Simulation summary

Formula  Space group  System  expt.  Functional  Result
Al4GaSbAs4  Imm2  external pressure of 6 GPa  -  DFT-r2SCAN  a 3.988 Å; b-axis lattice constant 19.93 Å; unit-cell edge length c 5.622 Å; volumetric mass density 4.454 g/cc; average nearest-neighbor distance ⟨dNN⟩ 2.418 Å
periclase (MgO)  -  -  a = 4.208 Å, density = 3.6 g/cm³ (periclase, specific gravity)  DFT-r2SCAN  a 4.195 Å; volumetric mass density 3.627 g/cc; average nearest-neighbor distance ⟨dNN⟩ 2.097 Å; minimum first-shell distance around O 2.097 Å; longest O bond length in the first coordination shell 2.097 Å
BiY6O12  R-3  uniaxial [0001] strain of -1.6%  -  DFT-r2SCAN  a 9.953 Å; unit-cell edge length c 9.192 Å; volumetric mass density 5.903 g/cc; average nearest-neighbor distance ⟨dNN⟩ 2.176 Å; minimum first-shell distance around Bi 2.102 Å; longest Bi bond length in the first coordination shell 2.102 Å
Al2Fe2La2C  C2/m  +0.8% (001) biaxial strain  -  DFT-r2SCAN  a 11.43 Å; b-axis lattice constant 4.206 Å; unit-cell edge length c 7.446 Å; volumetric mass density 5.602 g/cc; average nearest-neighbor distance ⟨dNN⟩ 2.231 Å; minimum first-shell distance around Al 2.395 Å
Ag2Sr2AsPO8  Amm2  uniaxial [010] strain of +2%  -  DFT-r2SCAN  a 7.111 Å; b-axis lattice constant 6.103 Å; unit-cell edge length c 9.524 Å; volumetric mass density 5.021 g/cc; average nearest-neighbor distance ⟨dNN⟩ 1.839 Å; minimum first-shell distance around Ag 2.275 Å
SrCaRu2Ge2  P4mm  -  -  DFT-r2SCAN  a 4.352 Å; unit-cell edge length c 6.948 Å; volumetric mass density 5.994 g/cc; average nearest-neighbor distance ⟨dNN⟩ 2.677 Å; average nearest-neighbor distance around Ge (CN = 4) 2.485 Å
Hg4Se3Te  R3m  -  -  DFT-r2SCAN  a 4.443 Å; unit-cell edge length c 43.52 Å; volumetric mass density 7.813 g/cc; average nearest-neighbor distance ⟨dNN⟩ 2.693 Å; minimum first-shell distance around Te 2.794 Å; longest Te bond length in the first coordination shell 2.836 Å
WCo3Al2  P4/mmm  +0.75% biaxial strain in the (001) plane  -  DFT-r2SCAN  a 2.761 Å; unit-cell edge length c 9.312 Å; volumetric mass density 9.700 g/cc; average nearest-neighbor distance ⟨dNN⟩ 2.464 Å; minimum first-shell distance around Co 2.430 Å; longest Co bond length in the first coordination shell 2.906 Å
SnSi3  Pmma  -2% uniaxial strain along [001]  -  DFT-r2SCAN  a 4.015 Å; b-axis lattice constant 4.073 Å; unit-cell edge length c 11.30 Å; volumetric mass density 3.648 g/cc; average nearest-neighbor distance ⟨dNN⟩ 2.424 Å; minimum first-shell distance around Si 2.382 Å
NbP2  C2/m  uniaxial [010] strain of +1.2%  unstrained NbP2 (C2/m): density = 5.392 g/cm³ (X-ray)  DFT-r2SCAN  a 8.866 Å; b-axis lattice constant 3.335 Å; unit-cell edge length c 7.541 Å; volumetric mass density 5.286 g/cc; average nearest-neighbor distance ⟨dNN⟩ 2.465 Å; minimum first-shell distance around P 2.197 Å
PdSbAs  Pmn21  +0.8% biaxial strain in the (001) plane  -  DFT-r2SCAN  a 3.982 Å; b-axis lattice constant 5.162 Å; unit-cell edge length c 6.293 Å; volumetric mass density 7.782 g/cc; average nearest-neighbor distance ⟨dNN⟩ 2.558 Å; minimum first-shell distance around Pd 2.514 Å
PtPdIr8  P4/m  -  -  DFT-r2SCAN  a 6.100 Å; unit-cell edge length c 3.858 Å; volumetric mass density 21.28 g/cc; average nearest-neighbor distance ⟨dNN⟩ 2.690 Å
Y2La3Mg  P4/mmm  -  -  DFT-PBEsol  a 3.647 Å; unit-cell edge length c 14.39 Å; volumetric mass density 5.367 g/cc; average nearest-neighbor distance ⟨dNN⟩ 3.484 Å
Ga4Ba  I4/mmm  -  a = 4.566, c = 10.778 Å (powder X-ray diffraction)  DFT-r2SCAN  a 4.571 Å; unit-cell edge length c 10.70 Å; volumetric mass density 6.180 g/cc; average nearest-neighbor distance ⟨dNN⟩ 2.805 Å
GaCuSeTe  I212121  -  -  DFT-r2SCAN  a 5.819 Å; b-axis lattice constant 5.845 Å; unit-cell edge length c 11.54 Å; volumetric mass density 5.752 g/cc; average nearest-neighbor distance ⟨dNN⟩ 2.475 Å; minimum first-shell distance around Ga 2.471 Å
Al4In3P3As4  R3m  -  -  DFT-r2SCAN  a 4.077 Å; unit-cell edge length c 70.19 Å; volumetric mass density 4.165 g/cc; average nearest-neighbor distance ⟨dNN⟩ 2.460 Å